Simulation summary

Task: estimate the DFT-r2SCAN result for ordered CdSe0.6Te0.4 (space group Imm2) (under biaxial strain of +0.8% in the (010) plane).
Answer: V/N 32 Å³ per atom

Task: estimate the PET-OMat-S (machine-learned potential) result for AuGeAs2 (space group C2/m).
Answer: V/N 21 Å³ per atom

Task: estimate the DFT-r2SCAN result for Ca2Cu2AsSb (space group Amm2).
Answer: V/N 22 Å³ per atom

Task: estimate the DFT (LDA) result for SrIrGe2 (space group R-3m).
Answer: V/N 20 Å³ per atom

Q: What does DFT (LDA) give for Cd3Hg2Zn3S8 (space group P3m1)?
A: The V/N is 22 Å³ per atom.

Task: estimate the DFT (LDA) result for AlInO2Cl2 (space group Pmm2).
Answer: V/N 16 Å³ per atom

Q: What does DFT-PBEsol give for calcium oxide?
A: The V/N is 13 Å³ per atom.
Experimentally, it has a volume of 13.97 Å³/atom (293 K, diffraction).

Q: What does DFT-PBEsol give for Sr2OS (space group R-3m)?
A: The V/N is 21 Å³ per atom.

Task: estimate the DFT-PBEsol result for NaLi3Sr2S4 (space group Cm).
Answer: V/N 21 Å³ per atom

Q: What does DFT-PBEsol give for SrMg3SnN4 (space group Cm)?
A: The V/N is 14 Å³ per atom.

Q: What does PET-OMat-S (machine-learned potential) give for Y2AlN3 (space group Immm) (+2.4% biaxial strain in the (010) plane)?
A: The V/N is 13 Å³ per atom.

Q: What does HISS give for Hg2Mg3S2Te3 (space group Imm2)?
A: The V/N is 29 Å³ per atom.

Task: estimate the SevenNet-0 (machine-learned potential) result for Nb3Ru4Al (space group Cmmm) (remark: doubtful: it relaxed to a cell whose proportions differ from the given one's by over 8%).
Answer: V/N 15 Å³ per atom

Q: What does DFT (LDA) give for TlAg2InCl6 (space group R-3)?
A: The V/N is 26 Å³ per atom.

Task: estimate the DFT-r2SCAN result for Au2Pd (space group I4/mmm).
Answer: V/N 17 Å³ per atom

Task: estimate the DFT-PBEsol result for Ca2Rh3Cu2B4 (space group Fmmm).
Answer: V/N 13 Å³ per atom

Task: estimate the optPBE-vdW result for LaYPd2 (space group P4/mmm).
Answer: V/N 23 Å³ per atom

Q: What does optB88-vdW give for LaCo2B2 (space group I4/mmm) (at 6 gigapascals)?
A: The V/N is 13 Å³ per atom.

Q: What does OFR2 give for LuBr2I (space group Cmcm)?
A: The V/N is 30 Å³ per atom.

Task: estimate the PET-MAD-S 1.6+D3(BJ) (machine-learned potential) result for AuAlTe2 (space group I-42d).
Answer: V/N 29 Å³ per atom

Task: estimate the DFT-HSE06 result for Hg4SiGe3 (space group R3m).
Answer: V/N 26 Å³ per atom

Q: What does DFT-PBEsol give for ordered HgTe0.5S0.5 (space group P-4m2)?
A: The V/N is 30 Å³ per atom.

Task: estimate the DFT-PBEsol result for LiMgHgSb (space group F-43m).
Answer: V/N 21 Å³ per atom

Q: What does optB86b-vdW give for Tl2Te (space group P-3m1)?
A: The V/N is 35 Å³ per atom.
Experiment gives Tl2Te (C2/c) a volume of 32.68 Å³/atom (293 K, diffraction).

Q: What does DFT-HSE06 give for Sc2SnSe2S2 (space group Cm)?
A: The V/N is 25 Å³ per atom.

Q: What does DFT-PBEsol give for Pd2Al (space group C2/m)?
A: The V/N is 14 Å³ per atom.

Task: estimate the rVV10 result for Hf2SSe2Te (space group P3m1) (ε_[11-20] = +0.75%, uniaxial).
Answer: V/N 26 Å³ per atom

Task: estimate the DFT-r2SCAN result for Rb2KNaAu4Se2S2 (space group Imm2).
Answer: V/N 30 Å³ per atom

Q: What does MACE-MPA-0+D3(BJ) (machine-learned potential) give for MgZnHfTiN4 (space group P2/m) (+2.4% biaxial strain in the (001) plane)?
A: The V/N is 11 Å³ per atom.

Task: estimate the PET-OMAD-S (machine-learned potential) result for Cu2ZnHfSe4 (space group I-4).
Answer: V/N 22 Å³ per atom

Task: estimate the PET-OMAD-S (machine-learned potential) result for W2Al2S3O5 (space group P1).
Answer: V/N 13 Å³ per atom

Q: What does DFT-PBEsol give for CaAuInGa (space group C2/m) (at 3 GPa)?
A: The V/N is 20 Å³ per atom.